r²SCAN predicts that trigonal iron thiogallate has a net spin moment of 0.00 μB per atom.

r2SCAN+U gives Li5VOF5 (space group P4/mmm) a net spin moment of 0.00 μB per atom.

r²SCAN predicts that ScTaTcIr (space group F-43m) has a net spin moment of 0.00 μB per atom.

GGA-PBE predicts that Ti3AlN (space group P63/mmc) has a net spin moment of 0.00 μB per atom.

GGA-PBEsol gives ordered Mg0.5Zn0.5P (space group P4/mmm, #123) a net spin moment of 0.00 μB per atom.

GGA-PBEsol gives Zr2Nb3Al (space group P63/mmc, #194) a net spin moment of 0.00 μB per atom.

HSE06+D3 gives indium telluride chloride (space group Pmn21, #31) a net spin moment of 0.00 μB per atom.

r2SCAN+rVV10 gives Ge2SiH (space group P-3, #147) a net spin moment of 0.00 μB per atom.

r2SCAN+rVV10 gives Cs2SiI4 (space group Fmm2) a net spin moment of 0.00 μB per atom.

In experiments on FePd3 (Pm-3m), the saturation moment per atom is 1.1 μB (magnetic induction). r²SCAN gives L12 FePd3 a net spin moment of 1.11 μB per atom.

r2SCAN+rVV10 gives ThCl4 (space group I41/amd) a net spin moment of 0.00 μB per atom.

r²SCAN gives Ti2TaSi (space group I-4, #82) a net spin moment of 0.00 μB per atom.

LDA predicts that LiThCuP2 (space group Pnma, #62) has a net spin moment of 0.00 μB per atom.

r²SCAN gives VB2PO8 (space group P-4) a net spin moment of 0.00 μB per atom.

r2SCAN+rVV10 gives SrAl2Si2 (space group P-3m1) a net spin moment of 0.00 μB per atom.

r²SCAN predicts that Nb2V3Ga (space group R-3m, #166) has a net spin moment of 0.00 μB per atom.

HSE gives InGa2N3 (space group Cmc21, #36) a net spin moment of 0.00 μB per atom.

r2SCAN+rVV10 gives bismuth monobromide (space group Pnma, #62) a net spin moment of 0.00 μB per atom.

rev-vdW-DF2 predicts that KZn2As2 (space group I4/mmm, #139) has a net spin moment of 0.00 μB per atom.

r²SCAN predicts that CsRbHfCl6 (space group F-43m, #216) has a net spin moment of 0.00 μB per atom.

r2SCAN+rVV10 predicts that KNa2Au3Bi2 (space group R-3m, #166) has a net spin moment of 0.00 μB per atom.

r²SCAN predicts that ordered AgTe0.25S1.75 (space group R3, #146) has a net spin moment of 0.00 μB per atom.

r2SCAN+rVV10 predicts that barium zinc pyrovanadate (space group P21/c, #14) has a net spin moment of 0.00 μB per atom.

r²SCAN predicts that ordered Hg0.25Zn0.75S (space group I-42m, #121) has a net spin moment of 0.00 μB per atom.